First-principles data

## BaCuP2O7 [P-1]
DD-r2SCANH results
computed widest gap near the Fermi level: 6.138 eV
computed gap between filled and empty levels: 6.138 eV
largest spin moment on one atom: 0.844 μB

## ordered Hg₀.₅Zn₀.₅S₀.₅Te₀.₅ [P-4m2, tetragonal], Cl_{Te} defect (next to 4 Hg), 1 in 8
HSE results
computed widest gap near the Fermi level: 0.595 eV
computed gap between filled and empty levels: 0.000 eV

## K₂PbHfSe₄ [P2/m, monoclinic], Seᵢ× defect, 32-atom cell
GGA-PBEsol results
computed widest gap near the Fermi level: 0.517 eV
computed gap between filled and empty levels: 0.517 eV

## ilmenite-type zinc tin trioxide, Cd_{Sn} defect, 25% Cd
r2SCANh results
computed widest gap near the Fermi level: 1.807 eV
computed gap between filled and empty levels: 0.899 eV
net spin moment of the cell: 2 μB
largest spin moment on one atom: 0.301 μB
measured: undoped ZnSnO3 (R-3): band gap = 3.7 eV (powder, optical absorption)

## Mg₂BeCdS₄ [R3m, rhombohedral]
HSE results
computed widest gap near the Fermi level: 3.212 eV
computed gap between filled and empty levels: 3.212 eV

## YMnAlS₄ [Imma, orthorhombic]
HSE results
remark: not the ground state
computed widest gap near the Fermi level: 0.986 eV
computed gap between filled and empty levels: 0.986 eV
largest spin moment on one atom: 4.586 μB

## chalcopyrite AgAlTe₂, Bi incorporated on the Al sublattice, 1 in 8
HISS results
computed widest gap near the Fermi level: 2.035 eV
computed gap between filled and empty levels: 2.035 eV
measured: undoped AgAlTe2 (I-42d): band gap = 2.27 eV

## germanium oxide (GeO₂) [I-4, tetragonal]
HSE results
computed widest gap near the Fermi level: 5.772 eV
computed gap between filled and empty levels: 5.772 eV
measured: GeO2 (amorphous): optical gap = 5.63 eV

## copper(II) tantalate (CuTa₂O₆) [Imm2, orthorhombic], Ti_{Ta} defect, 1 in 8
r2SCAN0 results
computed widest gap near the Fermi level: 3.037 eV
computed gap between filled and empty levels: 3.037 eV
net spin moment of the cell: 3 μB
largest spin moment on one atom: 0.808 μB
measured: undoped CuTa2O6 (phase not stated): band gap = 2.4 eV

## beta-tellurium(VI) oxide, Si_{Te} defect, 1 in 8
mBJ results
computed widest gap near the Fermi level: 1.329 eV
computed gap between filled and empty levels: 0.311 eV
measured: undoped TeO3 (VF3-type rhombohedral (phase I, beta-TeO3), R-3c): band gap = 3.25 eV (powder)

## elemental silicon (Si) [P2₁/m, monoclinic], v_{Si}× defect (site 1 of 9), 36-atom cell
HSE results
remark: doubtful: the cell, or its vacuum, may be too small for this result
computed widest gap near the Fermi level: 1.301 eV
computed gap between filled and empty levels: 1.301 eV
measured: undoped Si (phase not stated): band gap = 1.12 eV (near room temperature)

## WSeTe [Pmmn], As substituting for Se, 1 in 8
HSE results
computed widest gap near the Fermi level: 0.678 eV
computed gap between filled and empty levels: 0.000 eV

## ordered In₀.₃₇₅Ga₀.₆₂₅Se₀.₇₅S₀.₂₅ [Pm, monoclinic], v_{Se}× defect (site 5 of 6), 32-atom cell
HSE06+D3(BJ) results
computed widest gap near the Fermi level: 1.071 eV
computed gap between filled and empty levels: 1.071 eV

## KInCl3 [R3], Br substituting for Cl (site 2 of 2), 8.33% Br
PBE0 results
computed widest gap near the Fermi level: 3.877 eV
computed gap between filled and empty levels: 3.877 eV

## BeZn₂STe₂ [P6₃mc, hexagonal], Cl_{S} defect, 1 in 8
HSE results
computed widest gap near the Fermi level: 1.332 eV
computed gap between filled and empty levels: 0.000 eV

## In4PAs2Sb [I-4], neutral As-on-Sb antisite, 32-atom cell
HISS results
computed widest gap near the Fermi level: 0.684 eV
computed gap between filled and empty levels: 0.684 eV